First-principles data

## Na3TeF (Pm-3m), +1% biaxial strain in the (001) plane
PBEsol+D3(BJ) results
electron effective mass m*: 0.23 mₑ

## Mn3CoGa4 (No. 123), biaxially strained by -1% in the (110) plane
DFT-PBEsol results
DOS within ~0.2 eV of E_F: 0.434 states/eV per atom
spin polarization near the Fermi level: -21.91 %
maximum spin magnetic moment on a single atom: 2.351 μ_B
energy relative to the unstrained structure: 1.913 meV per atom
average in-plane stress (tensile positive): -2.369 GPa

## Y2Au5P2 (No. 123)
DFT (LDA) results
remark: doubtful: it includes the strain energy of another functional's geometry
heat of formation: -0.53 eV atom⁻¹

## Hf2CrZn (P4/mmm)
PBEsol+DMFT results
largest paramagnetic-state d-shell local moment at long times: 0.669 μ_B
largest instantaneous d-shell magnetic moment: 2.016 μ_B
quasiparticle mass renormalisation: 1.341

## In7P5As2 (No. 119)
hybrid DFT (HSE06) results
theoretical minimum vertical band gap: 1.058 eV

## WNb2Co (R-3m)
PET-OMat-S (machine-learned potential) results
atomic volume: 16.1 Å³/atom

## Y3Mn4Ge4 (Immm)
DFT-PBEsol results
heat of formation: -0.50 eV atom⁻¹

## LaPdPtGe2 (No. 5)
MACE-MPA-0 (machine-learned potential) results
remark: doubtful: it relaxed to a cell whose proportions differ from the given one's by over 8%
modulus of rigidity (Hill average): 29.63 GPa
isotropic Young's modulus in the Voigt–Reuss–Hill (VRH) scheme: 80.57 GPa
maximum zone-centre phonon frequency ω_max of the modelled cell: 191.3 1/cm
configurational energy (I-4m2 ordering taken as zero): 4.061 meV per atom
isotropic Poisson ratio (VRH): 0.360
longitudinal acoustic velocity (polycrystalline average): 3.701 km s⁻¹

## C14H8N2Se3 (Pca21), at 2 GPa
rVV10 results
electron effective mass m*: 2.47 mₑ

## NiCo6Ge (P-6m2)
PBEsol+SOC results
magnetic moment per atom: 1.14 μB per atom

## MgPb4SSe4 (No. 87)
DFT-PBEsol results
theoretical minimum vertical band gap: 0.844 eV

## MoIr3Ni2 (C2/m)
hybrid DFT (HSE06) results
theoretical bandgap: 0.00 eV

## AlSnSb (No. 164)
r²SCAN+rVV10 results
theoretical bandgap: 0.57 eV

## Cd3Zn3Se5Te (No. 156)
PET-MAD-S 1.6 (machine-learned potential) results
heat of formation: -0.75 eV atom⁻¹

## tetragonal bismuth oxybromide, biaxially strained by -3% in the (001) plane
HSE06+D3 results
photon energy at which the absorption coefficient reaches 10 μm⁻¹: 4.675 eV
R at 589 nm: 16.86 %
n at 589 nm: 2.393
extinction coefficient k at 589 nm: 0.000
n at 193 nm: 2.774
extinction coefficient k at 193 nm: 1.899
experiment: BiOBr (layered BiOBr, P4/nmm): refractive index 2.2 (nanostructure, at 1550 nm, in the basal plane, spectral ellipsometry)

## LuGa2Al2 (I4/mmm)
hybrid DFT (HSE06) results
theoretical bandgap: 0.00 eV

## Pb2Sc2O5 (No. 12)
hybrid DFT (HSE06) results
theoretical minimum vertical band gap: 3.451 eV

## Ta2CrPd9 (No. 123)
SevenNet-l3i5 (machine-learned potential) results
lowest q = 0 optical phonon frequency ν_opt (minus sign if imaginary): 57.74 1/cm

## MoCo2Ti (P4/mmm), at 10 GPa
DFT (r2SCAN) results
atomic volume: 12.2 Å³/atom

## Y2ScIrAl3Sn2 (No. 38)
r²SCAN+D3(BJ) results
heat of formation: -0.87 eV atom⁻¹

## CuAl2-type dimolybdenum boride, biaxially strained by -1.5% in the (100) plane
DFT (r2SCAN) results
cell parameter along the c axis: 4.686 angstrom
D_calc: 9.370 g cm⁻³
mean nearest-neighbour distance: 2.353 angstrom
smallest first-neighbour distance of molybdenum: 2.357 angstrom
maximum first-shell bond length around molybdenum: 3.023 angstrom
strain component in the direction normal to (100): 1.296 %
experiment: unstrained Mo2B (I4/mcm): density 9.254 g/cm³ (X-ray density); unstrained Mo2B (tetragonal, I4/mcm): c = 4.735 Å

## beta-quartz silica
hybrid DFT (HSE06) results
theoretical bandgap: 7.50 eV
experiment: SiO2 (quartz, P3121): band gap 9.0 eV (approximate)

## CoFe (No. 12), biaxially strained by +3% in the (001) plane
DFT-PBEsol results
DOS within ~0.2 eV of E_F: 1.862 states/eV per atom
mean Fermi velocity ⟨v_F⟩: 2.113 10⁵ m/s
spin polarization near the Fermi level: 28.37 %
maximum spin magnetic moment on a single atom: 0.849 μ_B
energy relative to the unstrained structure: 22.94 meV per atom
experiment: unstrained Fe0.5Co0.5 (alloy): ordered moment 2.9 μB (for Fe, neutron diffraction)

## Lu6Se5 (No. 12), biaxially strained by +1.6% in the (001) plane
hybrid DFT (HSE06) results
theoretical bandgap: 0.00 eV